Calculated properties

| Crystal | Symmetry | System | Functional | Remark | Result | expt. |
|---|---|---|---|---|---|---|
| Ba2MnO6W | C2/m, No. 12 | on the lattice of Sr2MnWO6 | r2SCAN | - | net magnetic moment μ 0.5 Bohr magnetons per atom | - |
| BaIn | I4/mmm, No. 139 | - | HSE06 | - | electronic density of states near the Fermi level (within about 0.4 eV) 0.613 states/eV per atom; energy difference ΔE with respect to the P-1 phase 5.82 meV/atom | - |
| CsZn4Bi3 | P4/mmm | - | PET-OMat-S (machine-learned potential) | - | elastic modulus C44 5.40 GPa; Poisson's ratio (Voigt–Reuss–Hill average) 0.359; longitudinal wave velocity of the polycrystalline aggregate 1.952 km s⁻¹; transverse elastic wave velocity in the polycrystal 0.915 km s⁻¹; Debye temperature Θ_D from the average sound velocity 96.83 K | - |
| Ag8Nb | I4/mmm, No. 139 | - | SevenNet-0 (machine-learned potential) | - | bulk modulus 97 GPa | - |
| Mo4Ta3V2 | P-3m1, No. 164 | - | optPBE-vdW | doubtful | electronic density of states near the Fermi level (within about 0.2 eV) 0.783 states/eV per atom | - |
| GeIrSi | Pnma | - | LAK | - | electronic density of states near the Fermi level (within about 0.4 eV) 0.343 states/eV per atom | - |
| Cd7Se5Te2 | R3m, No. 160 | - | MACE-MPA-0 (machine-learned potential) | - | enthalpy of formation -0.6 eV atom⁻¹ | - |
| LiScTe2 | Imm2, No. 44 | - | r²SCAN+D3(BJ) | - | total-energy difference E − E(ordered P-3m1) 42.32 meV/atom | - |
| MnPb4 | Fmmm, No. 69 | +2% biaxial strain in the (001) plane, other dimensions held | CHGNet 0.3.0 (machine-learned potential) | not the ground state | strain energy per atom 4.153 meV/atom; mean biaxial stress (tension positive) 0.903 GPa | - |
| C6Ge3Ta2Ti | P3m1, No. 156 | - | r2SCAN | - | density ρ 7.481 g/cm3; average nearest-neighbor distance 2.014 Å; a-axis lattice constant 3.289 Å; lattice parameter c 16.58 Å; mean bond length between the Ge site and its 4 nearest neighbours 2.007 Å | - |
| Mg3BN3 | P4/mmm | +2% biaxial strain in the (001) plane | PBEsol | - | calculated band gap 0.0 eV | - |
| Ir3Ru | Pm-3m, No. 221 | on the lattice of FeIr3 | PBEsol | - | bulk modulus 492 GPa | unstrained Ir0.75Ru0.25 (alloy, Fm-3m): bulk modulus = 332 GPa (X-ray diffraction in a diamond anvil cell) |
| BiPbRb | P63mc, No. 186 | +2% biaxial strain in the (11-20) plane | r2SCAN | - | strain energy per atom 3.360 meV/atom; mean biaxial stress (tension positive) 0.631 GPa | - |
| CuGa5Ru4 | P4/mmm, No. 123 | - | HSE06 | doubtful: it includes the strain energy of another functional's geometry | enthalpy of formation -0.4 eV atom⁻¹ | - |
| CuNi3 | Pmmn, No. 59 | - | r2SCAN | - | net magnetic moment μ 0.5 Bohr magnetons per atom | - |
| Au2CoGeS4 | Pmn21, No. 31 | spins alternating (001) planes | r2SCAN | - | calculated direct band gap 0.590 eV | - |
| BiLuO2 | R-3m, No. 166 | -0.75% uniaxial strain along [0001] | PBEsol | - | electronic density of states near the Fermi level (within about 0.2 eV) 0.130 states/eV per atom; strain energy per atom 0.819 meV/atom; axial stress under uniaxial loading (tensile positive) -1.822 GPa | - |
| hexagonal SrNiO3 | P63/mmc | - | PBEsol | doubtful | ε_∞ (isotropic average) 6.636; orientationally averaged refractive index in the long-wavelength limit 2.576 | - |
| O6TeW | P-3, No. 147 | - | GW (G0W0@PBE) | - | calculated band gap 2.8 eV | - |
| BaMnP2V | I-4m2, No. 119 | - | r2SCAN | doubtful: the cells may be in different spin or electronic states, so their differences needn't come from the stated change | electronic density of states near the Fermi level (within about 0.2 eV) 0.547 states/eV per atom; spin polarization ratio near the Fermi energy -29.40 %; modulus of rigidity (Hill average) 39.43 GPa; Hill-averaged Young's modulus 98.93 GPa; elastic modulus C11 134.8 GPa; elastic modulus C12 35.36 GPa | - |
| A15 IrTi3 | - | +0.75% uniaxial strain along [110] | r2SCAN | doubtful: the cells may differ in a second way, such as a distortion that only some of them made, so their differences needn't come from the stated change | electronic density of states near the Fermi level (within about 0.2 eV) 1.136 states/eV per atom | - |
| As3SiZn2 | Cm, No. 8 | - | HSE06 | doubtful: it includes the strain energy of another functional's geometry | enthalpy of formation -0.2 eV atom⁻¹ | - |
| AlCaIrTi | P4/nmm, No. 129 | -1.5% biaxial strain in the (110) plane | PBEsol | doubtful: the average over energy may be far from the value at the Fermi level itself, and can even change the other way | electronic density of states near the Fermi level (within about 0.2 eV) 0.334 states/eV per atom | - |
| HgSe | I4/mmm, No. 139 | - | PBEsol | - | density ρ 10.07 g/cm3; average nearest-neighbor distance 2.803 Å; a-axis lattice constant 3.965 Å; lattice parameter c 11.72 Å; mean bond length between the Hg site and its 6 nearest neighbours 2.852 Å | HgSe (zincblende, F-43m): density = 8.22 g/cm³ |